Simulation summary

monoclinic PtCoB2 (#11); PW91 (remark: doubtful: it includes the strain energy of another functional's geometry); E_f: -0.08 eV per atom
cubic PtCu (#221); MS2; V/N: 13.1 Å^3/atom
Ag2NiGeO4 (Pmm2), +1% biaxial strain in the (001) plane; PBEsol; maximum first-shell O–neighbour separation r_max: 1.999 Å; ε⊥ (normal to the (001) plane): -1.404 %
HfGeO4 (P-4m2); PBEsol (remark: doubtful); hole effective mass (harmonic mean over directions): 1.544 m_e
orthorhombic Ta3Mo2C5 (#71), (100) in-plane biaxial strain of +1%; PBE; N(E) within ~0.2 eV of EF: 0.455 states/eV per atom; strain energy per atom: 4.453 meV/atom; mean in-plane stress (negative in compression): 6.432 GPa
In2B3As5 (Fmm2), at 0.5 GPa; rev-vdW-DF2; c lattice constant: 6.948 Å; density: 5.531 g cm⁻³
low-temperature 4H-SrMnO3; LAK (remark: not the ground state); magnetic moment per atom: 0.60 μ_B/atom
Na2FeO3 (Cmc21), -0.5% biaxial strain in the (001) plane; PBEsol; maximum first-shell Na–neighbour separation r_max: 2.381 Å; ε⊥ (normal to the (001) plane): 0.617 %
trigonal TaMoN2 (#164); MACE-MPA-0 (machine-learned potential) (remark: without LO-TO splitting); ω_max(Γ): 533 1/cm
monoclinic ordered Al2Se1.5Te1.5 (#10), +1.5% biaxial strain parallel to (001), zero out-of-plane strain; PBE+D3(BJ); N(E) within ~0.2 eV of EF: 0.163 states/eV per atom; strain energy per atom: 4.305 meV/atom; mean in-plane stress (negative in compression): 1.993 GPa
MoS2, sheet, uniaxial ε = +3% along the shortest lattice translation; PET-OMAD-S (machine-learned potential) (remark: without LO-TO splitting); ω_max(Γ): 457 1/cm
TaTiCN (R3m); PBE; V/N: 10.5 Å^3/atom
SnGeSb4Te8, sheet, εyy = +1.6%, other strain components zero, y in-plane and ⊥ shortest lattice vector; PBE+D3(BJ) (remark: doubtful); electron affinity (EA): 4.79 eV
tetragonal HgZn2Sn3P6 (#115), (001) in-plane biaxial strain of -3%; HSE06; computed energy gap: 0.90 eV
tetragonal BiLiOS (#129); PBE+D3(BJ); E_f: -1.25 eV per atom
MoTe2 (P21/m), +3% biaxial strain in the (001) plane; PBE+D3(BJ); V/N: 25.1 Å^3/atom; vs expt.: unstrained MoTe2 (P63/mmc): volume = 24.96 Å³/atom (diffraction)